Simulation summary

Calculations on InAlN2 (P3m1, no. 156) with PET-OMat-S (machine-learned potential) (remark: without LO-TO splitting) yield a highest zone-center phonon of 694 cm⁻¹.
With PET-MAD-S 1.6 (machine-learned potential), we obtain for Al2PAs (R3m, no. 160) (remark: without LO-TO splitting) a highest zone-center phonon of 413 cm⁻¹.
With DFT (PBE), we obtain for BC2N (P2221, no. 17) (under 2 GPa) (remark: without LO-TO splitting) a highest zone-center phonon of 1231 cm⁻¹.
With DFT (PBE), we obtain for a sheet of MoSe2 (-1% biaxial strain in its plane) (remark: without LO-TO splitting) a highest zone-center phonon of 346 cm⁻¹.
Calculations on LiNiGa2 (Fm-3m, no. 225) with SevenNet-l3i5 (machine-learned potential) (remark: without LO-TO splitting) yield a highest zone-center phonon of 406 cm⁻¹.
With DFT (r2SCAN), we obtain for Be (P63/mmc, no. 194) (remark: without LO-TO splitting) a highest zone-center phonon of 714 cm⁻¹.
With DFT (PBEsol), we obtain for In3Ga (Cmmm, no. 65) (remark: without LO-TO splitting) a highest zone-center phonon of 127 cm⁻¹.
Calculations on TiTa2NbO8 (C2/m, no. 12) with PET-OMat-S (machine-learned potential) (remark: without LO-TO splitting) yield a highest zone-center phonon of 653 cm⁻¹.
With DFT (PBEsol), we obtain for CdZnSSe (P3m1) (remark: without LO-TO splitting) a highest zone-center phonon of 278 cm⁻¹.
Calculations on GaAlAs2 (R3m) (on the lattice of GaAlP2) with PET-OMat-S (machine-learned potential) (remark: without LO-TO splitting) yield a highest zone-center phonon of 403 cm⁻¹.
Calculations on rhombohedral Al4C3 (R-3m, no. 166) (biaxially strained by +4.5% in the (0001) plane) with DFT (PBE) (remark: without LO-TO splitting) yield a highest zone-center phonon of 855 cm⁻¹. Experimentally, Al4C3 (R-3m) has a highest zone-centre phonon of 864 cm⁻¹ (the highest of six Raman-active modes, at room temperature, by Raman spectroscopy, on a powder).
With PET-OMat-S (machine-learned potential), we obtain for Ga2B3N3P2 (Cm, no. 8) (remark: without LO-TO splitting) a highest zone-center phonon of 985 cm⁻¹.